When CdS (F-43m) is measured, the density is 4.82 g/cm³ (cubic) and a = 5.832 Å (cubic, 300 K).
Task: estimate the GGA-PBE result for zinc blende cadmium sulfide [F-43m].
Answer: density ρ 4.635 g/cm3, mean NN distance 2.562 angstrom, cell parameter a 5.916 angstrom and average Cd-site bond length (4 nearest neighbors) 2.562 angstrom

Task: estimate the r2SCAN+rVV10 result for CoNi3Si4 [R3].
Answer: formation enthalpy -0.44 eV atom⁻¹

In the lab, unstrained SnO (P4/nmm) shows a band gap of 0.7 eV.
Q: What does PBEsol+D3(BJ) give for α-tin monoxide [P4/nmm] (+1% equibiaxial strain in (001)) (remark: doubtful: the gap is so narrow that the bands may be crossed or inverted)?
A: The theoretical band gap E_g is 0.09 eV.

As measured, TiNiSi (Pnma) has a = 6.139 Å (powder, Guinier X-ray diffraction, on the paper's own axes).
Task: estimate the GGA-PBEsol result for E-phase TiNiSi (+1% equibiaxial strain in (001)).
Answer: cell parameter a 6.152 angstrom, unit-cell parameter b 3.663 angstrom, lattice constant c 6.904 angstrom, density ρ 5.749 g/cm3, mean NN distance 2.386 angstrom and shortest Ni nearest-neighbour distance 2.290 angstrom

Experiment gives unstrained BN (hexagonal, P63/mmc) a band gap of 5.8 eV (direct).
Q: What does HSE06@PBE give for h-BN [P63/mmc] (-2.4% uniaxial strain along [11-20])?
A: The theoretical band gap E_g is 4.85 eV.

Task: estimate the GGA-PBEsol result for Fe3PdN [Pm-3m].
Answer: net spin moment 1.59 μB per atom

Q: What does GGA-PBE give for ordered Ge0.25Si0.75 [P-4m2] (-1.5% equibiaxial strain in (100))?
A: The lattice constant c is 5.454 angstrom, the density ρ is 3.131 g/cm3, the mean NN distance is 2.368 angstrom, the shortest Ge nearest-neighbour distance is 2.394 angstrom, the longest Ge bond length in the first coordination shell is 2.410 angstrom and the strain perpendicular to the (100) plane is 0.759 %.

Q: What does GGA-PBE give for ordered Sn0.5Si0.5S2 [P-3m1]?
A: The atomic volume is 49.5 A^3/atom.

Q: What does LDA give for MnCoPd [I4mm]?
A: The net spin moment is 0.00 μB per atom.

Task: estimate the PET-OMAD-S (machine-learned potential) result for Hf2MoN3 [P-3m1] (+1.2% biaxial strain in the (0001) plane).
Answer: atomic volume 11.1 A^3/atom

Task: estimate the GGA-PBEsol result for MgCdNiO3 [Cmcm].
Answer: formation enthalpy -1.40 eV atom⁻¹

Task: estimate the LAK result for BaHg2SnO5 [P3m1] (constrained to the PbHg2SnO5 lattice).
Answer: DOS within ~0.2 eV of E_F 0.420 states/eV per atom